First-principles data

AgIn3Sb3 (space group No. 42) (on the lattice of CuIn3Sb3) was studied in GGA-PBEsol, where its ⟨d_NN⟩ equals 3.066 Å and its average nearest-neighbor distance at the 12-coordinate Ag site equals 3.028 Å.
V4Pd4AgAu3 (space group No. 5) (+0.5% biaxial strain in the (001) plane) was studied in GGA-PBEsol (remark: doubtful), where its distance from V to its farthest first-shell neighbor equals 2.823 Å and its strain perpendicular to the (001) plane equals -0.486 %.
CoAg7 (space group No. 225) was studied in GGA-PBEsol (remark: not the ground state), where its mean atomic volume equals 16.0 Å3/atom.
Within SevenNet-0 (machine-learned potential), TiCrIr6 (space group P-6m2) (remark: without LO-TO splitting) is found to have a maximum zone-center phonon frequency (no LO-TO splitting) of 221 cm^-1.
AgSbS2 (space group Pnma) was studied in r²SCAN, where its effective mass of electrons equals 0.36 m_0.
PbCdSe2 (space group No. 59) was studied in DFT-LDA, where its mean atomic volume equals 27.1 Å3/atom.
Within GGA-PBEsol, CuAu-ordered CuInS2 (space group P-4m2) is found to have a calculated electronic band gap of 0.00 eV. Measurements on CuInS2 (chalcopyrite, I-42d) find a band gap of 1.53 eV (single crystal, 300 K, spectroscopic ellipsometry).
Within r2SCAN-L, MnGeBr4 (space group No. 12) (on the lattice of MnGeCl4) is found to have a magnetic moment per atom of 0.83 μ_B/atom.
Mn2PtPdNi2 (space group P4/mmm) was studied in r²SCAN, where its heat of formation equals -0.26 eV/atom.
Within vdW-DF2, V2Zr2Se7Te (space group No. 6) (on the lattice of Hf2Zr2Se7Te) is found to have a magnetic moment per atom of 0.19 μ_B/atom.
Within PET-OMAD-S (machine-learned potential), Sc4LaZn (space group Pmma) is found to have a frequency of the lowest Γ-point optical mode (negative values denote imaginary frequencies) of 50.65 cm^-1.
C18H8B2N4O4 (space group No. 2) (at 3 GPa) was studied in r2SCAN+D3(BJ) (remark: doubtful), where its m_h* (harmonic average over directions) equals 0.875 m_0.
In3Ga4AlSb8 (space group No. 6) was studied in r²SCAN, where its average nearest-neighbor distance at the 4-coordinate Sb site equals 2.731 Å.
Within r²SCAN, Co3Ni2AgIn2 (space group No. 160) is found to have a mean atomic volume of 14.2 Å3/atom.
Within GGA-PBEsol, NbPt2 (space group No. 71) is found to have a mean atomic volume of 15.5 Å3/atom. Experiment gives it a volume of 15.60 Å³/atom (diffraction).
Al7P6Sb (space group No. 8) was studied in r²SCAN, where its calculated electronic band gap equals 0.87 eV.